- Pb4MnSe2Te3 (I4mm), -2.4% biaxial strain in the (001) plane: r2SCAN meta-GGA (remark: not the ground state) calculated band gap 0.55 eV
- rock-salt yttrium monosulfide (Fm-3m): DFT (PBEsol) (remark: without LO-TO splitting) highest zone-center phonon frequency 300 cm⁻¹
- Cd$_6$Au (R-3): DFT (PBEsol) (remark: without LO-TO splitting) highest zone-center phonon frequency 145 cm⁻¹
- BaSrBi4O12 (C2/m), -1.6% biaxial strain in the (001) plane: optPBE-vdW calculated band gap 1.40 eV
- ZrAu$_3$ (Pmmn), +3% biaxial strain in the (010) plane, other dimensions held: EAM (force field) (remark: doubtful: it relaxed to a cell whose proportions differ from the given one's by over 8%) energy relative to the unstrained cell 29.00 meV/atom, mean in-plane stress, positive in tension 7.456 GPa
- Cr$_3$Ge (Fm-3m), -0.5% biaxial strain in the (111) plane: r2SCAN meta-GGA net magnetic moment 0.50 μB per atom
- Rh2I5Br (Cm): rev-vdW-DF2 formation energy -0.59 eV per atom
- RbLiWO4 (P63): r2SCAN meta-GGA (remark: doubtful) hole mass (harmonic mean over directions) 4.869 m_e
- B3 magnesium telluride: DFT (PBEsol) mean electron effective mass 0.17 electron masses
- TaW$_6$Co (P4/mmm): BLYP (remark: doubtful: it includes the strain energy of another functional's geometry) formation energy 0.11 eV per atom
- Ga2Zn2O5 (P-3m1): rev-vdW-DF2 (remark: doubtful) hole mass (harmonic mean over directions) 1.293 m_e
- Ga$_2$AlAs$_3$ (I-4m2), +1.2% biaxial strain in the (001) plane: r2SCAN meta-GGA lattice constant a 4.061 Å, lattice constant c 16.80 Å, density 4.688 g/cm³, mean distance to the nearest neighbour 2.465 Å, shortest distance from Al to its first shell of neighbours 2.463 Å, longest distance from Al to its first shell of neighbours 2.463 Å
- RbKNaP (P6$_3$mc): r2SCAN meta-GGA bulk modulus 17 GPa
- Hg5Al2 (C2/c): PET-OMAD-S (machine-learned potential) formation energy 0.02 eV per atom
- LiCd$_2$GaSe$_4$ (I-4): MACE-MPA-0 (machine-learned potential) formation energy -0.78 eV per atom
- manganese(II) selenide (P-3m1), +2% biaxial strain in the (0001) plane, other dimensions held: HSE06 hybrid DFT net magnetic moment 0.00 μB per atom
- Ni$_{13}$Co$_2$ (C2/m): DFT (PBEsol) calculated band gap 0.00 eV
- LaPt2Pb2 (P4/nmm): WC (remark: doubtful: it includes the strain energy of another functional's geometry) formation energy -0.52 eV per atom
- CrAl$_4$ (I4/m): r2SCAN meta-GGA (remark: doubtful: it relaxed to a cell whose proportions differ from the given one's by over 8%) net magnetic moment 0.51 μB per atom
- K$_2$BaCd$_2$Se$_4$ (C2/m): WC calculated band gap 1.21 eV
- Ni$_6$Zn$_2$N (P4/mmm): r2SCAN-L density of states within about 0.2 eV of the Fermi level 0.753 states/eV per atom
- layered lithium chromium oxide (R-3m): PBEsol+U (remark: not the ground state) volume 8.9 Å³ per atom [experiment: volume = 8.76 Å³/atom (diffraction)]
- RbMgCrCl$_6$ (P312): DFT-LDA largest spin moment on one atom 2.693 μB
- Sn$_3$Te$_4$ (C2/m): DFT (PBEsol) (remark: without LO-TO splitting) highest zone-center phonon frequency 155 cm⁻¹